Calculated properties

* BaHfGe2Cl (Cc), ε_[100] = +2.4%, uniaxial: PBEsol average volume per atom 26.1 Å3/atom
* Cs2FI (R-3m): MACE-MPA-0 (machine-learned potential) average volume per atom 41.0 Å3/atom
* indium gallium arsenide In2GaAs3 (Imm2): PET-OMat-S (machine-learned potential) average volume per atom 27.6 Å3/atom
* hafnium zirconium vanadium nitride HfZr2VN4 (P4mm): MACE-MPA-0 (machine-learned potential) average volume per atom 11.5 Å3/atom
* cristobalite-type GeO2 (P4_12_12): LAK (remark: doubtful: the cell may not be fully relaxed) average volume per atom 14.8 Å3/atom; vs experimental value: GeO2 (P42/mnm): volume = 9.23 Å³/atom (diffraction)
* La-Pt-Al-Sn compound La2PtAlSn2 (Imm2): PBE average volume per atom 26.9 Å3/atom
* Mo6Co7 (R-3m), +1.6% biaxial strain in the (0001) plane: SevenNet-l3i5 (machine-learned potential) average volume per atom 13.0 Å3/atom; vs experimental value: unstrained Mo6Co7 (R-3m): volume = 12.90 Å³/atom (diffraction)
* B2Al2N3P (Pmm2): PET-OMAD-S (machine-learned potential) average volume per atom 9.5 Å3/atom
* Ti3Cr3S (Cm), +0.8% biaxial strain in the (010) plane: PET-MAD-S 1.6 (machine-learned potential) average volume per atom 14.1 Å3/atom
* rocksalt PbSe: PET-OMAD-S (machine-learned potential) average volume per atom 28.4 Å3/atom; vs experimental value: volume = 28.67 Å³/atom (298 K, diffraction)
* Ge2ScSbTe5 (R3m): rev-vdW-DF2 average volume per atom 29.8 Å3/atom
* 1T-HfSe2 (P-3m1): LDA average volume per atom 23.2 Å3/atom
* GeSi11 (Pmm2): PET-OMAD-S (machine-learned potential) average volume per atom 20.2 Å3/atom
* ordered Zr0.5Ti0.5Si (P2_1/m), +3% isotropic strain within the (100) plane: PBE average volume per atom 17.2 Å3/atom
* La4B2N5 (C2/m), -1.6% uniaxial strain along [100]: CHGNet 0.3.0 (machine-learned potential) average volume per atom 15.1 Å3/atom
* ordered Sc0.5Ga0.5N (P3m1): PBE average volume per atom 13.2 Å3/atom
* HfZrO4 (P-4m2): PW91 average volume per atom 11.4 Å3/atom
* Bi-II: PBEsol average volume per atom 32.3 Å3/atom; vs experimental value: Bi (R-3m): volume = 35.38 Å³/atom (diffraction)
* thallium gold phosphide TlAuP2 (R3m): PBE+D4 average volume per atom 24.0 Å3/atom
* tetragonal perovskite BaTiO3, ε_[001] = -1.2%, uniaxial: SevenNet-0+D3(BJ) (machine-learned potential) average volume per atom 13.0 Å3/atom; vs experimental value: unstrained BaTiO3 (P4mm): volume = 12.81 Å³/atom (298 K, diffraction)
* indium gallium aluminum antimonide InGaAlSb3 (Imm2), ε_[001] = +0.5%, uniaxial: PBEsol average volume per atom 30.7 Å3/atom
* barium zirconium titanium oxide Ba2ZrTiO6 (Fm-3m), at 5 gigapascals: rigid-ion Morse (force field) average volume per atom 13.3 Å3/atom
* tantalum oxide Ta2O5 (Cm), ε_[001] = +4.5%, uniaxial: PBE average volume per atom 13.5 Å3/atom; vs experimental value: unstrained Ta2O5 (Pmmm): volume = 12.73 Å³/atom (diffraction)
* lanthanum zinc titanium oxide La2ZnTi3O10 (I-4m2), at 12 gigapascals: PBE average volume per atom 11.6 Å3/atom
* Ga5Al2SbAs6 (R3m), at 6 gigapascals: PBEsol average volume per atom 21.9 Å3/atom
* PbCdS2 (P3m1), at 2 GPa: PBEsol average volume per atom 27.9 Å3/atom
* ordered GaSb0.75As0.25 (Pmm2): LDA average volume per atom 26.3 Å3/atom
* Sc2InN3 (C2/m): PET-OMAD-S (machine-learned potential) average volume per atom 11.6 Å3/atom
* ordered Sn1.5Si1.5N4 (Pm), -1.2% isotropic strain within the (010) plane: PBEsol average volume per atom 13.0 Å3/atom
* TaNbAsP (Imm2), -1.5% biaxial strain in the (010) plane: PBEsol average volume per atom 16.1 Å3/atom
* La-Cu compound LaCu2 (P6/mmm): PBE average volume per atom 21.0 Å3/atom; vs experimental value: volume = 20.81 Å³/atom (diffraction)
* ZnGeN2 (P2_1/c): PBE average volume per atom 12.4 Å3/atom; vs experimental value: ZnGeN2 (Pna21): volume = 11.40 Å³/atom (diffraction)